Computed values

rVV10 gives Fe2P in P-62m an elastic constant C33 of 294 GPa, an elastic constant C44 of 101 GPa and an elastic constant C66 of 92.1 GPa.
revPBE gives NaV2O5 in Pmmn (remark: of the electrons alone, at long wavelengths) a refractive index of 2.52 and a birefringence of 1.38.
r2SCAN predicts that CaCu5-type LaNi5 in P6/mmm has a spin moment of Ni of 0.49 μB.
r2SCANh gives gamma-tungsten trioxide a formation energy of -2.27 eV/atom. In the lab, it shows a formation enthalpy of -201.45 kcal/mol (298 K, yellow form).
PBE gives rock-salt RbF in Fm-3m a bulk modulus of 25 GPa. Experimentally, it has a bulk modulus of 26.68 GPa (rocksalt, 298 K, isothermal, from compiled elastic constants).
r2SCAN predicts that ZnWO4 in P2/c (remark: the highest polar mode's) has a TO phonon at Γ of 868 cm⁻¹.
optB86b-vdW predicts that Ba2InSbSe5 in Cmc21, orthorhombic has a lattice constant a of 4.316 Å, a lattice constant b of 19.011 Å and a lattice constant c of 13.104 Å. As measured, it has a = 4.305, b = 18.968, c = 13.034 Å (153 K, X-ray diffraction, on the paper's own axes).
vdW-DF2 gives Tl3CuNb2Se12 in P21/c, monoclinic a lattice constant a of 9.901 Å, a lattice constant b of 14.016 Å, a lattice constant c of 17.944 Å and a cell angle β of 117.01 degrees.